Task: estimate the HSE06 result for a Si atom (bonded to 3 Si at 2.35 to 2.49 Å; 2.1 Å from the defect's centre; 7.5 Å into the Si0.75Ge0.25 from the other interface) at a Si vacancy (charge 0; 7.6 Å into the Si0.75Ge0.25 from the interface) in a stack of pseudomorphic Si0.75Ge0.25/Si(001) (remark: one small model of the interface).
Answer: intrinsic-atomic-orbital (IAO) charge of Si (ground state) -0.03 e

Q: What does PBE0-D3(BJ)//ωB97X-D3(BJ) give for the gas-phase ion-pair formation e⁻ + InCl2(NiPr2) → InCl2⁻ + NiPr2⁺ (rearranged) + e⁻ (remark: not checked against measurements)?
A: The thermochemical threshold energy at 0 K is 3.71 eV.

Task: estimate the r2SCAN result for P replacing In near the interface of Al2O3 on In-terminated InP(001) (0.4 Å into the InP from interface 1, the upper cation-terminated (001) face of InP against Al2O3, site bonded to 3 O + 2 P) (remark: one site in one model; includes a wider rearrangement of the stack; a charge may be bound only by the small cell; the same calculation in HSE06 missed its lab check).
Answer: effective correlation energy U (charge +1) -0.56 eV

Task: estimate the PBE0-D3(BJ) on r²SCAN+rVV10 geometries result for one triplet O2 molecule in amorphous SiOₓ with x = 1.5 (modelled as Si44O66) (at one cell's bottleneck, in a ring of 7 Si and 5 O atoms, centred 2.14 Å from the nearest atom of the undisturbed glass, closest contact O to O 2.55 Å) (remark: not checked against measurements; the glass is a bond-switching model; the search can miss sites where the gas takes an electron or reacts).
Answer: barrier to permeation (highest point of the easiest path through the glass, relative to the free gas) 0.74 eV and barrier to diffusion (highest point of the easiest path through the glass, relative to the lowest site) 0.88 eV

Task: estimate the TASK on r²SCAN geometries result for the F-43m phase of ZnSe with Cl-for-Se substitution at 6.25% of the Se positions (doping level 1.4×10²¹ cm⁻³) (periodically repeated neutral dopants, lattice constants fixed at the undoped r2SCAN values, no SOC) (remark: the same calculation in HSE06 missed its lab check).
Answer: calculated change in the band gap on doping (between the host-like band edges) -0.068 eV

Task: estimate the HSE06-D3(BJ) result for the band of the symmetric Si-C stretch of CH3 bonded to Si (mixed with the symmetric Si-O stretch of O bonded to two Si; one mode per cell) at the reacting site after the step O-H* + SiMe3(NMe2) → O-SiMe3* + HNMe2 on alpha-quartz SiO2(10-10) carrying 7.6 vicinal silanols per square nanometre (1.3 nm² supercell) (remark: such values missed their lab check in r2SCAN+rVV10; the product may have lower forms; less sure, as it couples to atoms that were held).
Answer: harmonic wavenumber 602 cm-1

Q: What does RPBE on r²SCAN geometries give for RhAl in Pm-3m?
A: The formation energy is -1.06 eV/atom.
Measurements on RhAl (Pm-3m) find a formation enthalpy of -212.7 kJ/mol (powder, direct synthesis calorimetry).

Task: estimate the HSE06 result for a complex of added sulfur and a trivalent carbon center (back-bonded to three Si) near the interface in SiO2-covered polar-face 4H-SiC (0.9 Å from the SiO2/4H-SiC(000-1) C-face interface (interface 2), on the 4H-SiC side) (remark: one site in one model; its depth differs with its charge; this method missed its lab check).
Answer: isotropic S-33 hyperfine coupling of the atom with the most spin (charge state 0) 19.7 MHz

Task: estimate the HSE06 on r²SCAN geometries result for an In atom (neighbours O at 2.15, 2.18, 2.20 and 2.21 Å; H at 1.74 Å; nearest metal Zn at 3.00 Å; 1.74 Å from the defect) at an O vacancy holding two H (charge 0; as two H on metals; the missing O was bonded to 4 In; nearest metals In at 2.2 Å, In at 2.3 Å, In at 2.4 Å, In at 2.8 Å and Zn at 3.0 Å) in amorphous InGaZnO_x (In/Ga/Zn molar ratio 2/1/3) (remark: such values missed their lab check, which had only other elements; a learned potential made the glass).
Answer: quadrupole coupling C_Q of ¹¹⁵In -294 MHz and field-gradient asymmetry η 0.82

Q: What does HSE06 on r²SCAN geometries give for a Ga atom (bonded to 4 O; 3.52 Å from the defect) at an O vacancy holding one H (charge +1; as H on metal; the missing O was bonded to 3 In; nearest metals In at 2.1 Å, In at 2.3 Å, In at 2.5 Å, Zn at 3.4 Å and In at 3.5 Å) in amorphous InGaZnO_x (In/Ga/Zn molar ratio 5/1/6) (remark: such values missed their lab check; a learned potential made the glass)?
A: The quadrupole coupling C_Q of ⁷¹Ga is 28.0 MHz.

Task: estimate the r²SCAN+rVV10 result for the reaction Si-H* + Co(iPr-amd)2 → Si-Co(iPr-amd)* + HiPr-amd (ligand exchange on a hydrogen-ended surface; iPr-amd = N,N'-diisopropylacetamidinato) on Si(100)-(2×1), with one H on each dimer atom (1.18 nm² cell).
Answer: length of the new Co-Si bond in the product 2.33 Å

Task: estimate the r2SCAN result for interstitial Cl near the Si(001)/Si4O5N2 interface (depth 0.1 Å in Si (interface 2), bonded to 1 Si in charge state +1 and to 1 Si in charge state -1) (remark: one site in one model; includes a wider rearrangement of the stack; the defect moves or rebonds away from this site; not converged with the cell's size; the same calculation in HSE06 missed its lab check).
Answer: transition level above valence band of Si (+1/-1) 0.47 eV